Simulation summary

| compound | space group | system | theory | remark | result | expt. |
|---|---|---|---|---|---|---|
| CaLa₂Te₃ | P-3m1 | - | PET-OMat-S (machine-learned potential) | - | formation enthalpy -1.61 eV atom⁻¹ | - |
| Zn₄Se₂STe | Pm | - | PBEsol | - | effective mass of electrons 0.11 m0 | - |
| CaRu₂SiP | I4mm | - | revTPSS | - | formation enthalpy -0.83 eV atom⁻¹ | - |
| MgZn3S4 | P-43m | - | HSE06 | - | calculated direct gap E_g,dir 3.522 eV | Zn0.75Mg0.25S (alloy, P63mc): band gap = 3.95 eV (film, 300 K, optical transmission) |
| ordered Sn₀.₂Si₀.₄Ge₀.₄ | Cm | - | GFN1-xTB (tight binding) | - | highest Gamma-point phonon wavenumber of the calculated cell 372.7 cm-1; enthalpy of mixing ΔH_mix from the C2/m end members SnSi₄ and SnGe₄ -65.07 meV/atom | - |
| MgHgZnTe₃ | Pmm2 | - | PBEsol | - | volume 31.8 Å3/atom | - |
| As₃PS₆ | Pm | - | PET-OMat-S+D3(BJ) (machine-learned potential) | doubtful: it relaxed to a cell whose proportions differ from the given one's by over 8%; without LO-TO splitting | highest-frequency Γ mode without LO–TO splitting 430 cm-1 | - |
| B₂Al₂N₃As | Pmm2 | - | SevenNet-l3i5 (machine-learned potential) | doubtful: it relaxed to a cell whose proportions differ from the given one's by over 8% | lowest Γ-point phonon frequency excluding acoustic modes (imaginary reported as negative) 73.99 cm-1 | - |
| Hf₂V₃Pt | R-3m | - | PET-OMAD-S (machine-learned potential) | - | lowest Γ-point phonon frequency excluding acoustic modes (imaginary reported as negative) 107.3 cm-1 | - |
| Ba₂Ni₂SnSbGe₄ | Amm2 | on the lattice of Ba2Pt2SnSbGe4 | HSE06 | - | calculated energy gap 0.00 eV | - |
| CaPd₃Au₂ | Cmmm | - | r2SCAN | - | lattice parameter along the a axis 5.391 Å; b lattice parameter 9.347 Å; unit-cell edge length c 4.512 Å; mass per unit volume 11.00 g/cc; average nearest-neighbor distance 2.781 Å; mean separation ⟨d⟩ between calcium and its 6 closest neighbors 3.114 Å | - |
| Zn₆Se₅S | P31m | - | PBEsol | - | harmonic average of the effective mass of holes over crystal directions 0.287 m0; Voigt–Reuss–Hill shear modulus 28.72 GPa; VRH Young's modulus 75.33 GPa; highest Gamma-point phonon wavenumber of the calculated cell 302.0 cm-1; enthalpy of mixing ΔH_mix from the P63mc end members ZnS and ZnSe 3.152 meV/atom; Voigt-Reuss-Hill Poisson ratio ν_VRH 0.312 | - |
| SrCaPt₃Zn | R3m | - | BEEF-vdW | without LO-TO splitting | highest-frequency Γ mode without LO–TO splitting 203 cm-1 | - |
| NbW₃ | P4₂/mmc | - | optB88-vdW | - | DOS near E_F (about ±0.2 eV) 0.696 states/eV per atom | - |
| Mg₂Si | P-62m | - | HSE06 | - | DOS near E_F (about ±0.2 eV) 0.153 states/eV per atom | - |
| CsKSe | F-43m | on the lattice of CsKS | r2SCANh | - | calculated direct gap E_g,dir 3.481 eV | - |
| Ti₃InN | Pm-3m | +3% uniaxial strain along [001] | r2SCAN | - | E_strain -4.317 meV/atom; uniaxial stress (+ tensile, − compressive) -1.381 GPa | - |
| AgAlO₂ | Pna2₁ | -3.6% biaxial strain in the (001) plane | PBEsol | doubtful | average ε_∞ 4.645; static refractive index n(0) averaged over directions 2.155 | - |
| In4PAs3 | P-4m2 | - | r2SCAN | - | lowest Γ-point phonon frequency excluding acoustic modes (imaginary reported as negative) 49.99 cm-1; average lattice thermal conductivity at 300 K 25.95 W/mK; lattice contribution to the thermal conductivity normal to the c axis at 300 K 27.16 W/mK; κ_L along the c axis at 300 K 23.52 W/mK; κ_l,avg (300 K, no isotope scattering) 26.00 W/mK | - |
| Au3Pd | P63/mmc | on the lattice of Au3Cu | vdW-DF-cx | - | DOS near E_F (about ±0.2 eV) 0.295 states/eV per atom | - |
| LiTaOsSn | F-43m | - | WC | - | harmonic average of the effective mass of holes over crystal directions 0.498 m0 | - |
| K₂NaVO₈ | I-42m | - | HSE06 | - | calculated direct gap E_g,dir 3.204 eV | - |
| IrAuCu₂ | R3m | - | PBEsol | - | volume 13.7 Å3/atom | - |
| Cu₂Sc₂STe₃ | C2 | +0.5% biaxial strain in the (100) plane | r2SCAN+D3(BJ) | - | volume 23.0 Å3/atom | - |